DFT results

HISS run on Ni3Sn2Sb(100) slab [Cmcm, No. 63], film 11.8 angstroms in thickness finished: work function = 4.69 eV
SCAN+rVV10 run on gamma-InSe [R3m, No. 160] finished: electron effective mass = 0.11 m_e [experiment: electron mass = 0.081 m_e (layered, along c, cyclotron resonance)]
PBEsol run on Cs2ScCoBr6(10-10) slab [P-3m1, No. 164], film 6.6 angstroms in thickness finished: calculated band gap = 0.94 eV
BEEF-vdW run on SnGeSi4 [P3m1, No. 156], neutral Ge-site vacancy (VGe) (next to 1 Ge and 3 Si), 36 atoms/cell finished: density of states within about 0.4 eV of the Fermi level = 0.169 states/eV per atom
PBEsol run on Mg4Rh2SnGe(11-20) slab [P-6m2, No. 187], film 4.4 angstroms in thickness finished: density of states within about 0.2 eV of the Fermi level = 0.790 states/eV per atom
MACE-MPA-0 (machine-learned potential) run on Co6PtNi2Al3 [P-1, No. 2], Pd replacing Ni (PdNi), site fraction 1/4 finished: substitution energy = -0.01 eV
r2SCAN run on rock-salt NbC [Fm-3m, No. 225] finished: volume = 11.3 Å³/atom [experiment: volume = 11.16 Å³/atom (diffraction)]
LAK run on zinc-blende BAs finished: volume = 14.1 Å³/atom [experiment: volume = 13.63 Å³/atom (diffraction)]